DFT results

RhAlCl₆, point defect Ni_Rh in a sheet, 1/4 substitution by HSE06 → E_vac − E_CBM 7.71 eV
rhombohedral Zn₇S₆Te in No. 160 by HSE06 → calculated widest band gap in the vicinity of the Fermi level 1.053 eV, calculated gap between the highest occupied and lowest unoccupied levels 1.053 eV
tetragonal Ta₄Ru in No. 87, (100) face, d_slab = 7.2 Å by mBEEF → electron work function 3.87 eV
YTlSeTe in P-6m2, (11-20) surface, 6.3 Å film by HSE06 → calculated minimum vertical band gap 2.029 eV
monoclinic ordered PbS₀.₂Te₀.₈ in No. 12, (010) face, d_slab = 6.7 Å by HSE06 → E_vac − E_CBM 4.20 eV
monoclinic Zr₆TiVN₂ in No. 8 by r²SCAN → ρ_calc 6.223 g/cm3, avg. NN distance rNN 2.147 Å, cell parameter a 7.318 Å, cell parameter along the b axis 9.958 Å, unit-cell parameter c 6.033 Å, interaxial angle β in the conventional cell 125.1 °
GdCuOSe in P4/nmm by r2SCAN+SOC (remark: doubtful) → maximum site-projected spin moment 6.724 μB, maximum absolute m_orb over all atomic sites 0.001 μB
ScInAlN3 in P2/m, neutral In vacancy (site 2 of 2), 48-atom cell, from the pure elements by PBEsol → E_form 4.28 eV
HfNbTi2C4 in Cm, (010) surface, 4.7 Å film by HSE06 (remark: doubtful: it includes the strain energy of another functional's geometry) → specific surface energy 3.95 J/m^2
trigonal Fe₃Co₂Ni in No. 156, (112̄0) face, d_slab = 7.3 Å by r²SCAN (remark: not the ground state) → electron work function 4.12 eV
monoclinic ordered Hg₀.₂₅Zn₀.₅Cd₀.₂₅S in No. 6 by PET-MAD-S 1.6+D3(BJ) (machine-learned potential) → volume per atom 22.1 Å³/atom
Ag4Cu in I4/mmm, neutral Ag vacancy (next to 8 Ag and 4 Cu), 25-atom cell by HSEsol → D(E) averaged from about 0.4 eV below to about 0.4 eV above EF 0.232 states/eV per atom
Mo2P3As in Cm, neutral As vacancy, 36-atom cell by r2SCAN+D3(BJ) → D(E) averaged from about 0.4 eV below to about 0.4 eV above EF 0.299 states/eV per atom
cubic YGa₃ in No. 221, (111) face, d_slab = 7.3 Å by r²SCAN → D(E) averaged from about 0.2 eV below to about 0.2 eV above EF 0.567 states/eV per atom
orthorhombic CdSiAsP in No. 24 by PET-OMAD-S (machine-learned potential) → E_form -0.15 eV/atom
trigonal HfSnS₂Te₂ in No. 156, neutral point defect Vac_S (site 1 of 4), 36-atom supercell by r2SCAN+D3(BJ) → avg. 1NN radial relaxation around the defect (+ outward, − inward) 0.412 Å, maximum change in position of a host atom 0.427 Å
orthorhombic ScAs in No. 63 by PBEsol → volume per atom 20.2 Å³/atom; vs experiment: ScAs (Fm-3m): volume = 20.39 Å³/atom (diffraction)
Ca₂In₂Bi₃, thin (001)-oriented layer, t_film ≈ 10 Å, surface ∥ parent {0001}_hex, Tl replacing the outermost In by LDA → electron work function 4.11 eV
ThNiPb in F-43m, (110) surface, 11.6 Å film by PBEsol → electron work function 3.58 eV
cubic Ta₃In in No. 223, point defect Mg_In, 1/8 substitution by r²SCAN → D(E) averaged from about 0.4 eV below to about 0.4 eV above EF 1.169 states/eV per atom
ZrPtNi2Pd2 in Imm2 by PBEsol → bulk modulus B0 214 GPa
CdHg2SeTe2 in Imm2, (100) surface, 11.3 Å film by MACE-MPA-0 (machine-learned potential) → specific surface energy 0.12 J/m^2
EuPtGe3 in I4mm, (100) surface, 4.4 Å film by HSE06 (remark: doubtful: it includes the strain energy of another functional's geometry) → specific surface energy 0.85 J/m^2
orthorhombic BaRh₃Ge₂ in No. 74, point defect As_Ge, 1/12 substitution by r²SCAN → substitutional energy -0.25 eV